DFT results

We ran EAM (force field) on TiMoCo2Al4 (Pmm2) and found that its atomic volume is 15 Å³ per atom. When trigonal ordered CdS0.5Se0.5 (P3m1) is calculated with DFT-PBE, the atomic volume is 28 Å³ per atom. We ran PBE+D3(BJ) on hexagonal PbHgSe2 (P-6m2) (at 2 GPa) and found that its atomic volume is 32 Å³ per atom. As measured, unstrained IrO2 (P42/mnm) has a volume of 10.68 Å³/atom (diffraction). When rutile IrO2 (-3% uniaxial strain along [110]) is calculated with r2SCAN+SOC, the atomic volume is 10 Å³ per atom. When orthorhombic Sr2BiTaO6 (Pmm2) is calculated with DFT-r2SCAN, the atomic volume is 17 Å³ per atom. When cubic HfCuAl (F-43m) is calculated with DFT-PBEsol, the formation energy per atom is -0.3 eV per atom. We ran HSE06@PBE on Na2TeO3 (Pma2) (-0.75% uniaxial strain along [100]) and found that its calculated band-gap energy is 3.6 eV. When tetragonal Sn5MgS6 (P4mm) is calculated with r2SCAN+rVV10, the CBM effective mass is 1.02 m_e. As measured, TiO2 (anatase, I41/amd) has a smallest direct gap of 3.5 eV. When TiO2 (P42/nmc) is calculated with GW (G₀W₀@LDA), the calculated lowest direct band-gap energy E_dir is 3.932 eV. We ran DFT-PBEsol on LuAlHfO5 (Amm2) and found that its atomic volume is 13 Å³ per atom. As measured, NaCuSe (P4/nmm) has a volume of 19.11 Å³/atom (diffraction). When tetragonal NaCuSe (P4/nmm) is calculated with DFT-PBE, the atomic volume is 19 Å³ per atom. We ran r2SCAN+rVV10 on monoclinic ordered Zn0.5Cd0.5In2Se4 (C2) and found that its calculated lowest direct band-gap energy E_dir is 1.392 eV.